Computed values

Ca4NSbTe [Cmcm]; DFT (PBEsol); calculated smallest direct gap: 0.946 eV
Li2ZnGeS2Se2 [C2]; hybrid DFT (HSE06); calculated smallest direct gap: 2.800 eV
CsSrCO3F [P-6m2]; GAM; calculated smallest direct gap: 4.095 eV
Ga3P2As [P3m1], in the unit cell of Al3P2As; hybrid DFT (HSE06); calculated smallest direct gap: 2.107 eV
LiGeNO [R3m]; DFT (PBEsol); calculated smallest direct gap: 2.410 eV
CaFe2O4-type SrIn2O4, ε_biax = -2% in the (010) plane; M05; calculated smallest direct gap: 4.579 eV [experiment: unstrained SrIn2O4 (tunnel structure, Pnma): band gap = 3.6 eV]
RbMgTlF4 [I4mm], in the unit cell of KMgTlF4; DFT (PBEsol); calculated smallest direct gap: 4.048 eV
SrSe4 [C2/c]; hybrid DFT (HSE06) (remark: doubtful: this method may have relaxed the cell to another structure than the given one); calculated smallest direct gap: 1.859 eV
MgCu2SiSeTe3 [Cm], ε_biax = +1.5% in the (001) plane; r2SCAN+D4; calculated smallest direct gap: 1.048 eV
ordered Mg0.75Zn0.25O [Pm-3m], under uniaxial strain of -3% in the [111] direction; r2SCANh; calculated smallest direct gap: 5.170 eV
SrZnO2 [R-3m]; DD-RSH-CAM+SOC; calculated smallest direct gap: 6.149 eV [experiment: SrZnO2 (Pnma): band gap = 3.95 eV (nanostructure, optical absorption edge)]
ordered InSe0.75S0.25 [R3m]; HSE06+D3(BJ); calculated smallest direct gap: 1.246 eV
Sr2BiSbO6 [R-3], at 8 GPa; hybrid DFT (HSE06); calculated smallest direct gap: 4.275 eV
W2Mo2Te5Se3 [Pm]; rVV10; calculated smallest direct gap: 0.868 eV
K2Li2HfSe4 [C2/m]; DFT (PBEsol); calculated smallest direct gap: 0.948 eV
ordered Mg0.5Zn0.5O [P4/nmm], at 2 gigapascals; r2SCAN0; calculated smallest direct gap: 6.071 eV [experiment: Mg0.5Zn0.5O (alloy, P63mc): band gap = 4.5 eV (film)]